Simulation summary

- zinc-blende cadmium(II) sulfide: GGA-PBEsol crystal density 4.835 g/cm³, average nearest-neighbour interatomic distance 2.526 angstrom, unit-cell parameter a 5.833 angstrom, minimum Cd–neighbor distance d$_{min}$ 2.526 angstrom; vs expt.: density 4.82 g/cm³ (cubic), a = 5.82 Å (zincblende, 300 K)
- omega-titanium: PET-OMAD-S (machine-learned potential) VRH shear modulus G 51.62 GPa, Hill-averaged Young's modulus 132.5 GPa, elastic stiffness coefficient c$_{11}$ 191.8 GPa, elastic stiffness coefficient c$_{12}$ 78.25 GPa, elastic stiffness coefficient c$_{13}$ 45.07 GPa, elastic stiffness coefficient c$_{33}$ 197.4 GPa; vs expt.: shear modulus 60 GPa (polycrystal, resonant ultrasound), Young's modulus 152 GPa (polycrystal, resonant ultrasound), C11 178.9 GPa (300 K, measured polycrystal stiffness), C12 90.2 GPa (300 K, measured polycrystal stiffness), C13 60.8 GPa (300 K, measured polycrystal stiffness), C33 228.4 GPa (300 K, measured polycrystal stiffness)
- GaAl$_2$N$_3$ [I4/mmm], under uniaxial strain of +2% in the [100] direction: GGA-PBE directional harmonic mean hole mass ⟨1/m$_h$*⟩⁻¹ 0.700 mₑ
- W$_2$Al$_3$ [I4/mmm]: GGA-PBEsol crystal density 9.783 g/cm³, average nearest-neighbour interatomic distance 2.647 angstrom, unit-cell parameter a 3.324 angstrom, c lattice constant 13.78 angstrom, mean W-site bond distance (CN = 14) 2.891 angstrom
- Cu$_2$ScGaO$_4$ [R-3m], superlattice, 2/2 stacking: GGA-PBEsol volume per atom 12 Å^3/atom
- WB (tungsten monoboride) [P-6m2]: GGA-PBEsol elastic stiffness coefficient c$_{13}$ 233.2 GPa, elastic stiffness coefficient c$_{33}$ 507.0 GPa, elastic stiffness coefficient c$_{44}$ 92.42 GPa, Poisson's ratio ν$_H$ in the Hill approximation 0.372, polycrystalline longitudinal sound velocity 5.425 km/s, v$_t$ (polycrystal) 2.452 km/s
- IrAl$_3$ [P6$_3$/mmc]: r²SCAN unit-cell parameter a 4.270 angstrom, c lattice constant 7.745 angstrom, crystal density 7.417 g/cm³, average nearest-neighbour interatomic distance 2.510 angstrom; vs expt.: c = 7.756 Å (Na3As type)
- Zr2TaHfN4 [P-6m2], on the lattice of Zr2TaNbN4: GGA-PBE density of electronic states g(E) within roughly 0.2 eV on either side of the Fermi level 0.361 states/eV per atom
- 2H delafossite copper indium oxide: GGA-PBEsol VRH shear modulus G 37.17 GPa, Hill-averaged Young's modulus 102.2 GPa, elastic stiffness coefficient c$_{11}$ 180.6 GPa, elastic stiffness coefficient c$_{12}$ 79.02 GPa, elastic stiffness coefficient c$_{13}$ 111.0 GPa
- HgS (mercury(II) sulfide) [P3$_1$21]: GGA-PBEsol wavenumber of the lowest-lying optical phonon at the Brillouin zone centre (negative if imaginary) -178.7 cm-1
- GaBAs$_2$ [R3m], -2.25% (0001) biaxial strain: LAK strain energy 13.00 meV/atom, half-trace of the in-plane stress tensor (compression negative) -5.140 GPa
- ordered La$_3$Al$_{0.5}$In$_{0.5}$N [Fm-3m]: GGA-PBE formation enthalpy -0.8 eV per atom
- Na2HgS2 [I4/mmm]: SevenNet-0 (machine-learned potential) (remark: doubtful: the cell is unstable against strain in DFT) VRH shear modulus G 8.36 GPa, Hill-averaged Young's modulus 22.13 GPa, elastic stiffness coefficient c$_{11}$ 36.34 GPa, elastic stiffness coefficient c$_{12}$ 15.36 GPa, elastic stiffness coefficient c$_{13}$ 7.43 GPa, elastic stiffness coefficient c$_{33}$ 56.91 GPa
- B2 MgLa [Pm-3m], under uniaxial strain of -1% in the [001] direction: PET-OMat-S (machine-learned potential) strain energy 0.131 meV/atom, uniaxial normal stress (compression negative) -0.127 GPa
- B11 ZrAg, under uniaxial strain of +1.2% in the [110] direction: GGA-PBEsol mean ε$_{trans}$ -0.347 %
- rock-salt magnesium selenide: HSE06@PBE theoretical bandgap 2.7 eV; vs expt.: MgSe (zincblende, F-43m): band gap 4.0 eV
- fluorite calcium difluoride, -3% (001) biaxial strain: PET-MAD-S 1.6 (machine-learned potential) strain energy 13.97 meV/atom, half-trace of the in-plane stress tensor (compression negative) -5.843 GPa
- TiNbC$_2$ [P4/mmm]: GGA-PBEsol volume per atom 10 Å^3/atom
- AlB$_2$N$_3$ [I-4m2]: HSE06@PBE theoretical bandgap 4.5 eV
- zinc-blende ZnO, under uniaxial strain of +1.2% in the [110] direction: r²SCAN electron effective mass m* 0.18 mₑ; vs expt.: unstrained ZnO (P63mc): electron mass 0.24 m_e (298 K)
- half-Heusler TiRhSb [F-43m]: GGA-PBEsol elastic stiffness coefficient c$_{44}$ 65.34 GPa, Poisson's ratio ν$_H$ in the Hill approximation 0.329, polycrystalline longitudinal sound velocity 5.425 km/s, v$_t$ (polycrystal) 2.738 km/s, elastic Debye temperature θ$_D$ 344.9 K
- Ti$_2$Mo$_2$CN [I-4m2]: MACE-MPA-0 (machine-learned potential) formation enthalpy -0.6 eV per atom
- PdAs2 [Pa-3]: GGA-PBEsol K$_0$ 129 GPa
- rutile magnesium difluoride, 4 GPa: GGA-PBEsol directional harmonic mean hole mass ⟨1/m$_h$*⟩⁻¹ 2.849 mₑ